{"formula": "Cs2TiSe3", "sg": "Cmcm", "case": "+2% biaxial strain in the (010) plane, other dimensions held", "xc": "r2SCAN", "remark": "without LO-TO splitting", "top zone-centre optical mode [cm⁻¹]": 353}
{"formula": "monoclinic Ag2La2Ba2SeS5", "sg": "Cm", "xc": "MACE-MPA-0 (machine-learned potential)", "E_form [eV/atom]": -1.6}
{"formula": "tetragonal MgCsRbBr4", "sg": "I4mm", "xc": "r2SCAN", "computed band gap [eV]": 4.5}
{"formula": "tetragonal SnZr2Al", "sg": "I4/mmm", "xc": "r2SCAN+SOC", "atomic volume [Å3/atom]": 21}
{"formula": "tetragonal Rb2Cs2OIBr", "sg": "I4mm", "xc": "MACE-MPA-0 (machine-learned potential)", "E_form [eV/atom]": -1.5}
{"formula": "orthorhombic TiZrGe2O8", "sg": "Immm", "xc": "GW (G0W0 from PBE)", "computed band gap [eV]": 3.1}
{"formula": "orthorhombic WVN2", "sg": "Pmm2", "xc": "r2SCAN", "bulk modulus [GPa]": 372}
{"formula": "cubic Mg3SrGe2", "sg": "Pn-3m", "xc": "r2SCAN", "polycrystalline shear wave velocity [km/s]": 2.306, "Debye temperature (elastic) [K]": 259.1}
{"formula": "Sc2Te3", "sg": "C2/c", "case": "at 6 GPa", "xc": "r2SCAN", "unit cell dimension a [angstrom]": 6.923, "b [angstrom]": 12.01, "c-axis length [angstrom]": 6.892, "density ρ [g/cm3]": 5.807, "average nearest-neighbour interatomic distance [angstrom]": 2.828, "shortest bond length from Te to its first coordination sphere [angstrom]": 2.818, "observed": "Sc2Te3 (hexagonal) at ambient pressure: density 5.29 g/cm³ (298 K)"}
{"formula": "tetragonal W2Ba3N6", "sg": "I4/mmm", "xc": "PBEsol", "remark": "without LO-TO splitting", "top zone-centre optical mode [cm⁻¹]": 852}
{"formula": "rhombohedral Ca2OS", "sg": "R-3m", "xc": "r2SCAN", "remark": "without LO-TO splitting", "top zone-centre optical mode [cm⁻¹]": 359}
{"formula": "orthorhombic PbSi3CGe3", "sg": "Amm2", "case": "+1.5% (010) biaxial strain", "xc": "HSE12s", "electronic density of states near the Fermi level (within about 0.2 eV) [states/eV per atom]": 0.218, "strain-induced change in total energy [meV per atom]": 2.941, "average in-plane stress (σ_xx + σ_yy)/2 (tensile > 0) [GPa]": 1.630}
{"formula": "rhombohedral Mo6Ta", "sg": "R-3m", "case": "-1% (0001) biaxial strain", "xc": "HSE06", "electronic density of states near the Fermi level (within about 0.2 eV) [states/eV per atom]": 0.348, "strain-induced change in total energy [meV per atom]": 4.516, "average in-plane stress (σ_xx + σ_yy)/2 (tensile > 0) [GPa]": -4.614}
{"formula": "tetragonal CuCsC2", "sg": "P4_2/mmc", "xc": "PBEsol", "computed band gap [eV]": 1.6}
{"formula": "cubic Au3CuI4", "sg": "P-43m", "xc": "B3LYP", "remark": "doubtful: it includes the strain energy of another functional's geometry", "mixing enthalpy with respect to F-43m CuI and F-43m AuI [meV per atom]": 4.402}
{"formula": "Heusler FeCo2Ge", "sg": "Fm-3m", "case": "+1.6% uniaxial strain along [111], other dimensions held", "xc": "MS0", "net magnetic moment μ [μ_B/atom]": 1.5, "observed": "unstrained FeCo2Ge (Fm-3m): saturation moment per atom 1.498 μB (polycrystal, saturation magnetization)"}